Calculated properties

PET-OMat-S (machine-learned potential) predicts that Pd$_{3}$Ti (Pm$\bar{3}$m, no. 221) (keeping the TiRh$_{3}$ lattice) has a lowest zone-center optical phonon frequency (negative if imaginary) of 151.3 cm^-1.
r2SCAN gives AlGa$_{3}$TlP$_{5}$ (R3m, no. 160) a calculated minimum direct energy gap of 0.984 eV.
r2SCAN predicts that ScInN2 (P3m1) (+1.5% biaxial strain in the (0001) plane, other dimensions held) has an E$_{strain}$ of 6.621 meV/atom and an average in-plane stress (tensile positive) of 4.979 GPa.
PBE+D3(BJ) gives Ga4TeSe3 (P3m1) (-0.75% uniaxial strain along [1-100]) an a of 3.840 angstrom, a c-axis length of 16.07 angstrom, a theoretical density of 5.182 g/cm^3, a mean nearest-neighbor separation of 2.489 angstrom, a shortest center-to-vertex distance in the Se coordination polyhedron of 2.498 angstrom and a d$_{max}$ from Se to its first coordination shell of 2.506 angstrom.
PBEsol gives beta-sodium disulfide (biaxial ε$_{∥}$ = +3%, (0001) plane) a m$_{e}$* of 0.62 m_0.
PET-OMAD-S (machine-learned potential) gives In3Ga3N4As2 (P3m1) a C$_{44}$ of 41.34 GPa, a Poisson's ratio from the Hill-averaged bulk and shear moduli of 0.322, a calculated Vickers hardness (empirical relation) of 6.349 GPa, a polycrystalline P-wave velocity of 5.081 km/s, a transverse elastic wave velocity in the polycrystal of 2.604 km/s and a Debye temperature from elastic constants of 338.1 K.
LDA predicts that GaIn$_{2}$Te$_{2}$Se (P3m1, no. 156) (under biaxial strain of -4.5% in the (0001) plane, other dimensions fixed) has a N(E) within ~0.2 eV of E$_{F}$ of 0.386 states/eV per atom.
LDA gives MoVTiN$_{3}$ (P3m1, no. 156) (P = 4 GPa) a calculated bandgap of 0.00 eV.
PBEsol gives Ag$_{3}$Co$_{3}$Fe$_{2}$ (P4mm, no. 99) (remark: doubtful) a near-E$_{F}$ spin polarization of -50.85 %.
revPBE predicts that moissanite-6H (silicon carbide) has a C$_{33}$ of 530.8 GPa, a C$_{44}$ of 161.3 GPa, a Poisson's ratio from the Hill-averaged bulk and shear moduli of 0.158, a calculated Vickers hardness (empirical relation) of 28.18 GPa, a polycrystalline P-wave velocity of 12.14 km/s and a transverse elastic wave velocity in the polycrystal of 7.738 km/s. When it is measured, the C33 is 553 GPa (6H), the C44 is 163 GPa (6H), the Poisson's ratio is 0.17 (6H), the microindentation hardness is 25 GPa (6H, 300 K) and the longitudinal speed of sound is 13300 m/s (6H, 300 K, ultrasonic resonance). When SiC (phase not stated) is measured, the transverse speed of sound is 7.43 km/s (ultrasonic).
WC predicts that LiTaO3 (P4/mbm) (remark: doubtful: it includes the strain energy of another functional's geometry) has a heat of formation of -2.78 eV atom⁻¹. When LiTaO3 (rhombohedral, R3c) is measured, the formation enthalpy is -1416 kJ/mol (powder, 298 K, oxide melt solution calorimetry with thermochemical cycle).
PBE gives Cu15Al4 (P4/mmm) (+4.5% biaxial strain in the (001) plane) a N(E) within ~0.4 eV of E$_{F}$ of 0.308 states/eV per atom.